Simulation summary

A neutral vacant O site (3-fold site) in SrBe₃O₄ (P-62c) (48 atoms per supercell) was studied in HSE06@PBE, where its computed largest eigenvalue gap in the neighborhood of the Fermi level equals 2.774 eV and its computed HOMO-LUMO energy gap ΔE_HL equals 2.723 eV. A neutral vacant Si site (next to 4 Ge, 1 Si and 5 W) in W₃Ge₂Si₄ (Fmm2) (27 atoms per supercell) was studied in LDA, where its density of states within about 0.4 eV of the Fermi energy equals 0.346 states/eV per atom. Within PBEsol+D3, Al-site Ge (site 1 of 3) in Al₃B₅N₈ (Cm) (sublattice concentration 1/6) is found to have a computed largest eigenvalue gap in the neighborhood of the Fermi level of 1.762 eV and a computed HOMO-LUMO energy gap ΔE_HL of 0.000 eV. A nanosheet of ZrSnS₂Se₂ (P2/m) (2 layers thick) was studied in GGA-PBEsol, where its workfunction equals 6.1 eV. A neutral Zn-on-P antisite in ZnPS3 (C2/m) (30-atom cell) was studied in r²SCAN, where its computed largest eigenvalue gap in the neighborhood of the Fermi level equals 0.992 eV and its computed HOMO-LUMO energy gap ΔE_HL equals 0.000 eV. As measured, undoped ZnPS3 (C2/m) has a band gap of 3.3 eV (optical absorption). Neutral Sn on the Si site in ordered Sn₀.₅Si₀.₅O₂ (P2₁) (24-atom cell, chemical potentials of the pure elements) was studied in GGA-PBE, where its E_form equals 4.7 eV. A nanosheet of As₂Te₃ (C2/m) (1 layer thick) was studied in PBE+D3(BJ), where its cleavage energy E_cl equals 0.6 J m⁻². Within GGA-PBEsol, neutral Ti on the Mg site in ordered Mg₀.₅Cd₀.₅TiO₃ (R3) (40 atoms per supercell) is found to have a total magnetization of the cell of 1.999 Bohr magnetons and a max. atomic spin moment m_s of 0.700 Bohr magnetons.